Computed values

We ran PBEsol on Ca₃InO₄ (Pm3̄m) (wavelength: 633, thickness: 10) and found that its 633 nm reflectivity contrast between light polarizations is 0 points, its ⟨σ_abs⟩/V over the 400–700 nm band for a small sphere in H₂O is 5.2 μm² per μm³, its ⟨σ_abs⟩/V over the 700–1350 nm band for a small sphere in H₂O is 26.1 μm² per μm³ and its average interband ε2 from 800 to 2500 nm is 0.0.
We ran r²SCAN on the (101̄4) facet of Hf₄CN₃ (R3̄m) and found that its workfunction is 3.45 eV.
We ran r²SCAN on La2Zn17 (R-3m) and found that its atomic volume is 16.3 Å³ per atom. When it is measured, the volume is 16.89 Å³/atom (diffraction).
We ran r²SCAN+rVV10 on Li₃Mg₂CdBi₃ (Imm2) and found that its E_form is -0.46 eV atom⁻¹.
When Ag₂InAlO₄ (P3̄m1) is calculated with r²SCAN, the atomic volume is 12.8 Å³ per atom.
We ran r²SCAN+rVV10 on MoO3 (R3c) and found that its modulus of rigidity (G) is 31 GPa and its modulus of elasticity is 75 GPa.
We ran r²SCAN+U on KCoO₂ (R3̄m) (ISPIN = 1) and found that its E_form is -1.36 eV atom⁻¹.
We ran r²SCAN+rVV10 on Hf₂Sb₃ (P4/nmm) and found that its E_form is -0.45 eV atom⁻¹.
When KCo₂Sb₂ (I4/mmm) is calculated with r²SCAN, the atomic volume is 24.2 Å³ per atom.
When the (100) surface of rock-salt ScSe (Fm-3m) is calculated with r²SCAN, the workfunction is 3.11 eV.
When K₃C₄S (P3̄m1) is calculated with r²SCAN+rVV10, for the best-conducting or the mean polarisation, the photon energy at which the imaginary part of the interband dielectric function reaches 1 (highest-conductivity polarization or polarization average) is 2.83 eV and the lowest plasmon excitation energy (polarization-averaged or polarized along the best-conducting direction) is 1.60 eV.
When Mg4O (R-3m) (spin-orbit: if heavy) is calculated with phonons alone in r²SCAN, at 300 K, the intrinsic (phonon-limited) resistivity ρe-ph at T = 300 K (r²SCAN plus SOC correction, if any) is 7.24 μΩ-cm and the electron λ_mfp (300 K, r2SCAN, any SOC correction applied) is 19.9 nm.
We ran r²SCAN on TbCoIn₅ (P4/mmm) and found that its modulus of rigidity (G) is 42 GPa and its modulus of elasticity is 106 GPa.
When Sc2In8O11 (I4/m) (temperature: 900, bands: hse06, carriers: electrons, doping: 19) is calculated with perturbation theory (r²SCAN), the electronic contribution to the dielectric constant as entered in AMSET is 4.6.
We ran r²SCAN+U on K3CuO3 (P-1) and found that its E_form is -1.24 eV atom⁻¹.
We ran r²SCAN on Mn₂Si₁₃C₁₁N₄ (Cmc2₁) and found that its E_form is -0.48 eV atom⁻¹.
We ran HSE06+D3 on AsTeBr (R3m) and found that its calculated band gap is 1.47 eV.
When chalcopyrite MgGeSb₂ is calculated with r²SCAN+rVV10, the density is 4.55 g cm⁻³, the ΔE vs. competing phases is 93 meV atom⁻¹ and the cohesive energy per atom is 2.97 eV atom⁻¹.
We ran r²SCAN on Na2TiF6 (R3) and found that its electronic part of the relative permittivity at the r²SCAN level is 2.00.
When K₂HfReO₆ (R3̄m) is calculated with r²SCAN+rVV10 (remark: the magnetic order is undecided), the maximum atomic magnetic moment μ_max is 0.84 μB, the volume magnetization μ0M is 0.08 T, the absolute spin polarisation at the Fermi level is 100 % and the energy of the lowest non-ferromagnetic order relative to the ferromagnetic state is 3 meV per magnetic atom.
When YZnGa (P6₃mc) is calculated with revTPSS, the magnetic moment is 0.00 μB/atom.
We ran HSE06 on LaBi₃Ge₃Se₃S₉ (Cc) and found that its calculated lowest direct bandgap is 2.47 eV.
We ran r²SCAN on LaPrNiN₂ (Pnma) and found that its density is 7.26 g cm⁻³, its ΔE vs. competing phases is 0 meV atom⁻¹ and its DOS at EF is 0.19 per eV per atom.
We ran r²SCAN on VO (Pm3̄m) and found that its maximum atomic magnetic moment μ_max is 0.63 μB, its volume magnetization μ0M is 0.05 T, its absolute spin polarisation at the Fermi level is 15 % and its energy of the lowest non-ferromagnetic order relative to the ferromagnetic state is -8 meV per magnetic atom.